DFT results

[mBJ] TlBiF4 (space group P-421m): harmonic mean of the directional hole effective masses = 0.972 mₑ
[PBE+D3(BJ)] 2H ε-gallium monoselenide: harmonic mean of the directional hole effective masses = 0.209 mₑ; vs lab value: hole mass = 1.1 m_e (epsilon (AB stacking), in the basal plane, 85 K, ARPES)
[LDA] hexagonal boron nitride (space group #187), ultrathin sheet, 5 layers: harmonic mean of the directional hole effective masses = 1.815 mₑ
[r2SCAN+D3(BJ)-ATM] monoclinic As2SSeBr2 (space group #11) (remark: doubtful): harmonic mean of the directional hole effective masses = 2.978 mₑ
[r2SCAN] rhombohedral hafnium nitride iodide (space group #166), ultrathin sheet, 1 layer: harmonic mean of the directional hole effective masses = 0.438 mₑ
[AM05] monoclinic Tl2Ti2AsPSe10 (space group #8): harmonic mean of the directional hole effective masses = 1.026 mₑ, TlTiPSe5–TlTiAsSe5 mixing energy (P-1 endmembers as reference) = 0.406 meV per atom
[r2SCAN+rVV10] akimotoite (MgSiO3) (space group R-3) (remark: doubtful): harmonic mean of the directional hole effective masses = 2.257 mₑ
[rev-vdW-DF2] orthorhombic In2BrI (space group #38), ultrathin sheet, 3 layers (remark: doubtful): harmonic mean of the directional hole effective masses = 0.327 mₑ